Simulation summary

| crystal | symmetry | system | theory | remark | result | experiment |
|---|---|---|---|---|---|---|
| B5PAsSb3 | R3m | - | r2SCAN+rVV10 | - | formation energy from the elements 0.18 eV/atom | - |
| B-Ta2O5 | C2/c | at 3 GPa | HISS | - | computed lowest direct bandgap 5.827 eV | Ta2O5 (Amm2) at ambient pressure: band gap 4.0 eV (powder, diffuse reflectance) |
| NaLuTe2 | R-3m | - | HSE12s | - | computed lowest direct bandgap 3.273 eV | - |
| CaCu2SiSe4 | I-42m | - | HSEsol | without LO-TO splitting | highest-frequency Γ mode without LO–TO splitting 433 cm-1 | - |
| Ag4Al | Immm | P = 15 GPa | r2SCAN meta-GGA | - | cell volume per atom 15.1 Å³/atom | - |
| SnPt3S4Se2Te2 | Cm | - | rVV10 | - | cell volume per atom 22.8 Å³/atom | - |
| LiRh2Mg | Fm-3m | - | r2SCAN meta-GGA | - | cell volume per atom 13.6 Å³/atom | - |
| Li5InO4 | C2/m | - | DFT (PBEsol) | - | cell volume per atom 10.6 Å³/atom | - |
| Y2CoPtB | P4/mmm | -1.5% (110) biaxial strain | r2SCAN meta-GGA | without LO-TO splitting | highest-frequency Γ mode without LO–TO splitting 817 cm-1 | - |
| molybdenum | Im-3m | - | r2SCAN meta-GGA | - | electron mean free path at 300 K 13.28 nm | - |
| Zn2SnSiP4 | I-4 | - | evGW0@r2SCAN | - | computed bandgap 2.11 eV | - |
| Ca2RuZn6 | P-3m1 | - | SevenNet-l3i5 (machine-learned potential) | - | elastic tensor component C44 20.74 GPa; Hill-averaged Poisson ratio 0.371; aggregate compressional wave velocity VP 3.781 km s⁻¹; vt (polycrystal) 1.713 km s⁻¹; θD from elastic constants 217.3 K | - |
| W6AlGa2C3 | Cm | - | DFT (PBEsol) | - | formation energy from the elements 0.01 eV/atom | - |
| GaAlSeS | P3m1 | -1% (0001) biaxial strain | r2SCAN+D3(BJ) | - | cell volume per atom 22.8 Å³/atom | - |
| ordered InTe0.5S0.5 | Pmn2_1 | uniaxial [001] strain of +2.4% | PET-OMAD-S (machine-learned potential) | - | cell volume per atom 27.3 Å³/atom | - |
| Ga3NP2 | Imm2 | - | HSE06 hybrid DFT | - | computed lowest direct bandgap 1.233 eV | - |